compound & symmetry & system & functional & remark & result & measured \\
\hline
Hg2MgSe6Zn3 & No. 25 & - & HSE06 & - & E_form -0.76 eV atom⁻¹ & - \\
Be2Cd5S6Se & No. 160 & - & PBEsol & - & E_form -0.64 eV atom⁻¹ & - \\
Co4NiVS8 & R3m & +3% biaxial strain in the (0001) plane, other dimensions held & PBEsol+DMFT & - & largest paramagnetic-state d-shell local moment at long times 1.752 μ_B; maximum instantaneous local moment of a d shell 2.025 μ_B & - \\
AgIn2Zn & No. 166 & under biaxial strain of +2.4% in the (0001) plane & r2SCAN & - & density of states within about 0.2 eV of the Fermi energy 0.322 states/eV per atom; strain energy per atom 4.783 meV per atom; average in-plane stress (σxx + σyy)/2 (tensile > 0) 1.411 GPa & - \\
Ta2Te3 & No. 12 & under biaxial strain of -1% in the (001) plane & rev-vdW-DF2 & - & volume per atom 25.8 Å3/atom & unstrained Ta2Te3 (C2/m): volume = 25.83 Å³/atom (diffraction) \\
Hf2NSc & No. 194 & - & PBEsol & - & volume per atom 17.2 Å3/atom & - \\
Sc2FeAl4Sn2 & I4/mmm & - & LDA & - & volume per atom 17.9 Å3/atom & - \\
Ba2SBr2 & R-3m & - & rev-vdW-DF2 & - & E_form -2.35 eV atom⁻¹ & - \\
NaO3Ru & No. 11 & - & r2SCAN+SOC & - & density of states within about 0.2 eV of the Fermi energy 0.295 states/eV per atom; maximum site-projected spin moment 0.623 μ_B; maximum absolute m_orb over all atomic sites 0.019 μ_B & - \\
Pd7W & No. 139 & - & PET-MAD-S 1.6 (machine-learned potential) & - & wavenumber of the lowest-lying optical phonon at the Brillouin zone centre (negative if imaginary) 95.34 cm⁻¹ & - \\
MoNb2S8Ti & No. 44 & at a pressure of 1.5 GPa & r2SCAN+D3(BJ) & - & volume per atom 18.4 Å3/atom & - \\
Zr4FeCo & I422 & - & EAM (force field) & doubtful: it relaxed to a cell whose proportions differ from the given one's by over 8% & volume per atom 18.1 Å3/atom & - \\
C5Cr6 & No. 12 & - & HISS+SOC & - & volume per atom 8.9 Å3/atom & - \\
As4BeGe2Hg & No. 121 & - & PET-MAD-S 1.6 (machine-learned potential) & - & volume per atom 22.5 Å3/atom & - \\
CuPd2Sn & No. 225 & - & HSE06 & - & calculated electronic band gap 0.00 eV & - \\
ordered Cd0.5Zn0.5Se0.25Te0.75 & No. 42 & Fmm2 atomic arrangement & r2SCAN & - & volume per atom 30.2 Å3/atom & - \\